DFT results

We ran r2SCAN on a Mn dopant on a Sn site (Mn(Sn)) in 4H-stannic sulfide (substitution level 1/18) and found that its computed maximum gap around the Fermi energy is 1.238 eV and its computed E_LUMO − E_HOMO is 1.238 eV. Measurements on undoped SnS2 (4-layer polytype, P63mc) find a band gap of 2.22 eV (optical absorption).

When a neutral Sn vacancy (V(Sn)) in Ba4Sn2Bi5 (space group P-1) (supercell size: 33 atoms) is calculated with BLYP, the DOS within ~0.4 eV of E_F is 0.476 states/eV per atom.

When Sc3PTe (space group P2_1/m) is calculated with HSE06, the computed bandgap energy is 0.0 eV.

We ran r2SCAN on a neutral Au vacancy (V(Au)) (14-fold site) in Mg2Au4CuSn (space group R-3m) (supercell size: 32 atoms) and found that its mean radial displacement of the defect's first coordination shell (positive outward) is -0.078 Å and its maximum host-atom displacement Δr_max is 0.945 Å.

When the HfPdCu (110) surface (space group I4mm) (slab thickness = 9.5 Å) is calculated with BEEF-vdW (remark: doubtful: it includes the strain energy of another functional's geometry), the E_surf is 1.6 J/m².

We ran PBEsol on the LiYCu2P2 (10-10) surface (space group P-3m1) (slab thickness = 3.4 Å) and found that its DOS within ~0.2 eV of E_F is 0.348 states/eV per atom.

We ran M06-SX on the neutral Se self-interstitial (Se(i)) in Cd3Zn3TeS3Se2 (space group Cm) (supercell size: 36 atoms) and found that its computed maximum gap around the Fermi energy is 1.731 eV and its computed E_LUMO − E_HOMO is 1.731 eV.

We ran HISS on Cs2CaSe2 (space group C2/c) and found that its computed maximum gap around the Fermi energy is 3.401 eV and its computed E_LUMO − E_HOMO is 3.401 eV.

We ran r2SCAN on ordered Fe2Se1.5S1.5 (space group R32) (remark: doubtful: the cell and its end members may not have kept one structure) and found that its mixing enthalpy with respect to R-3c Fe2Se3 and R-3c Fe2S3 is -29.79 meV per atom.

We ran PBEsol+D3 on B8P2As2Bi3Sb (space group Pm) (remark: doubtful: it includes the strain energy of another functional's geometry) and found that its mixing enthalpy with respect to R3m B4PAsSb2 and R3m B4PAsBi2 is 1.210 meV per atom.

When a neutral Al vacancy (V(Al)) (next to 6 Al, 4 Co and 4 Ru) in Ru2Co3NiAl6 (space group Pmmm) (24-atom cell, μ_i = μ_i(pure element)) is calculated with SevenNet-0 (machine-learned potential), the E_f is 3.6 eV.

When LaZnSi (space group P-6m2) is calculated with PBEsol, the DOS within ~0.4 eV of E_F is 0.665 states/eV per atom.

We ran HSE06 on the D019 MoIr3 (0001) surface (slab thickness = 6.6 Å) (remark: doubtful: it includes the strain energy of another functional's geometry) and found that its E_surf is 2.9 J/m².

When an In dopant on a Ge site (In(Ge)) in ordered Sn0.4Ge0.2Si0.4 (space group C2/m) (substitution level 1/6) is calculated with SOGGA11 (remark: doubtful: it includes the strain energy of another functional's geometry), the energy of substitution is 0.8 eV.

When Na2SnI3Cl (space group Amm2) is calculated with TASK, the hole eff. mass (directional harmonic avg.) is 1.155 m_e.

When the (100) surface of Mg3ZnO4 (space group Imm2) (8.7 Å film) is calculated with HISS, the conduction band minimum below the vacuum level is 1.9 eV.

We ran PBEsol on Ge substituting for Al in Ag7Al (space group Fm-3m) (1 in 4) and found that its energy of substitution is 0.7 eV.

When a neutral Te vacancy (site 2 of 2) in Ge3SSeTe (space group P1) (36-atom cell, from the pure elements) is calculated with r2SCAN+SOC (remark: doubtful: it includes the strain energy of another functional's geometry), the E_f is 1.3 eV.

When an Ag dopant on a Si site (Ag(Si)) in FeSi-type cobalt monosilicide (substitution level 1/16) is calculated with PBEsol+SOC (remark: doubtful: the moment doesn't fit the electron count, so bands are partly filled on this k-mesh), the net spin magnetic moment per cell is 1.697 μ_B, the highest spin moment of any atom is 0.188 μ_B and the max. abs. orbital moment on a single atom is 0.009 μ_B.

We ran PBEsol on HfZrNi2GaSb (space group Fdd2) and found that its hole eff. mass (directional harmonic avg.) is 0.748 m_e and its mixing enthalpy with respect to I-42d Zr2Ni2GaSb and I-42d Hf2Ni2GaSb is 0.293 meV per atom.

We ran HSE06 on an Y dopant on a Ca site (Y(Ca)) in Ca2IrSn8 (space group P4/mmm) (substitution level 1/8) and found that its DOS within ~0.4 eV of E_F is 0.310 states/eV per atom.

When BaCaBiBr (space group R-3m) is calculated with r2SCAN+rVV10, the hole eff. mass (directional harmonic avg.) is 1.481 m_e.

We ran N12 on Sc2O2ClBr (space group Pmm2) and found that its computed bandgap energy is 3.1 eV.

When the (100) surface of TaPt2Ni (space group Pmmn) (4.4 Å film) is calculated with PET-OMat-S (machine-learned potential), the E_surf is 1.9 J/m².